Compound	Symmetry	Case	Method	Remark	Result	experimental value
cobalt metal	Fd-3m	-	EAM (force field)	-	shear modulus (Hill average) 74.59 GPa; Young's modulus (Hill average) 198.9 GPa; energy relative to the hcp structure 273.5 meV/atom	Co (P63/mmc): shear modulus = 74.82 GPa (polycrystal, 298 K); Co (hexagonal, P63/mmc): Young's modulus = 209 GPa
In2TeSe	R3m	-	PET-OMAD-S+D3(BJ) (machine-learned potential)	-	shear modulus (Hill average) 15.38 GPa; Young's modulus (Hill average) 40.00 GPa; elastic constant C11 59.99 GPa; elastic constant C12 23.34 GPa; elastic constant C13 20.56 GPa; elastic constant C33 52.46 GPa	-
aluminum monophosphide	F-43m	on the lattice of AlAs	GGA-PBEsol	-	shear modulus (Hill average) 43.79 GPa; Young's modulus (Hill average) 102.9 GPa; elastic constant C11 95.86 GPa; elastic constant C12 31.16 GPa; elastic constant C44 53.64 GPa	-
Bi6TeSe5	P3m1	-	GFN1-xTB (tight binding)	-	shear modulus (Hill average) 19.02 GPa; Young's modulus (Hill average) 51.39 GPa; elastic constant C11 89.20 GPa; elastic constant C12 43.81 GPa; elastic constant C13 47.31 GPa; elastic constant C33 66.71 GPa	-
Sc2InAl2N5	R3m	-	MACE-MPA-0+D3(BJ) (machine-learned potential)	-	shear modulus (Hill average) 133.4 GPa; Young's modulus (Hill average) 333.3 GPa; elastic constant C11 416.8 GPa; elastic constant C12 149.9 GPa; elastic constant C13 101.8 GPa; elastic constant C33 449.9 GPa	-
MgMnO3 ilmenite	-	-	SevenNet-0 (machine-learned potential)	not the ground state	shear modulus (Hill average) 66.29 GPa; Young's modulus (Hill average) 173.1 GPa; elastic constant C11 253.2 GPa; elastic constant C12 111.3 GPa; elastic constant C13 93.05 GPa; elastic constant C33 235.7 GPa	-
cubic gallium(III) antimonide	-	-	GGA-PBEsol	-	shear modulus (Hill average) 30.86 GPa; Young's modulus (Hill average) 77.17 GPa; elastic constant C11 80.66 GPa; elastic constant C12 37.00 GPa; elastic constant C44 38.91 GPa; Poisson's ratio (Hill average) 0.251	shear modulus = 34.2 GPa (isotropic average of measured elastic constants), Young's modulus = 76 GPa (cubic, 298 K), C11 = 88.4 GPa (at 298 K, from ultrasonic wave velocities), C12 = 40.27 GPa (zinc blende, 300 K), C44 = 43.2 GPa (300 K), Poisson's ratio = 0.3 (sphalerite)
fcc wolfram	-	-	GFN1-xTB (tight binding)	doubtful: the cell is unstable against strain in DFT	shear modulus (Hill average) 31.14 GPa; Young's modulus (Hill average) 90.14 GPa; elastic constant C11 293.4 GPa; elastic constant C12 283.4 GPa; elastic constant C44 81.31 GPa; Poisson's ratio (Hill average) 0.448	W (Im-3m): Poisson's ratio = 0.27 (polycrystal, 298 K); W (bcc, Im-3m): shear modulus = 160 GPa (polycrystal), Young's modulus = 410 GPa (293 K)
vanadium dibromide	P-3m1	-	LDA	not the ground state	shear modulus (Hill average) 16.01 GPa; Young's modulus (Hill average) 40.79 GPa; elastic constant C11 82.18 GPa; elastic constant C12 24.24 GPa; elastic constant C13 14.85 GPa; elastic constant C33 31.38 GPa	-
Cu2GaAlO4	C2/m	-	SevenNet-0+D3(BJ) (machine-learned potential)	-	shear modulus (Hill average) 57.92 GPa; Young's modulus (Hill average) 156.0 GPa; Poisson's ratio (Hill average) 0.347; longitudinal speed of sound in a polycrystal 6.600 km/s; transverse speed of sound in a polycrystal 3.196 km/s; elastic Debye temperature 487.8 K	-
barium metatitanate	Pm-3m	on the lattice of PbTiO3	GGA-PBEsol	-	shear modulus (Hill average) 130.4 GPa; Young's modulus (Hill average) 324.7 GPa; elastic constant C11 378.7 GPa; elastic constant C12 129.5 GPa; elastic constant C44 134.3 GPa	unstrained BaTiO3 (cubic, Pm-3m): Young's modulus = 120 GPa (ceramic, above Tc), C11 = 214 GPa, C12 = 140 GPa, C44 = 108 GPa (single crystal, paraelectric phase); unstrained BaTiO3 (tetragonal, P4mm): shear modulus = 67 GPa (293 K, polycrystal average from single-crystal data)
sulvanite-type copper tantalum telluride	-	-	r2SCAN+rVV10	-	shear modulus (Hill average) 25.00 GPa; Young's modulus (Hill average) 61.57 GPa; elastic constant C11 69.98 GPa; elastic constant C12 22.28 GPa; elastic constant C44 25.81 GPa	-
CuAu-ordered GaAlAs2	P-4m2	-	GGA-PBEsol	-	shear modulus (Hill average) 41.11 GPa; Young's modulus (Hill average) 103.4 GPa; energy relative to the Pmc21 structure -8.04 meV/atom	-
HfSSe	P3m1	-	SevenNet-0+D3(BJ) (machine-learned potential)	-	shear modulus (Hill average) 25.50 GPa; Young's modulus (Hill average) 64.27 GPa; elastic constant C11 115.6 GPa; elastic constant C12 33.95 GPa; elastic constant C13 17.49 GPa; elastic constant C33 59.60 GPa	-
SnGe2SiO8	Pmmm	-	rigid-ion Morse (force field)	-	shear modulus (Hill average) 127.9 GPa; Young's modulus (Hill average) 331.4 GPa; Poisson's ratio (Hill average) 0.295; longitudinal speed of sound in a polycrystal 8.600 km/s; transverse speed of sound in a polycrystal 4.637 km/s; elastic Debye temperature 720.9 K	-
GaLuO3	R32	-	MACE-MPA-0+D3(BJ) (machine-learned potential)	-	shear modulus (Hill average) 73.59 GPa; Young's modulus (Hill average) 195.0 GPa; elastic constant C11 306.4 GPa; elastic constant C12 152.0 GPa; elastic constant C13 126.5 GPa; elastic constant C33 257.4 GPa	-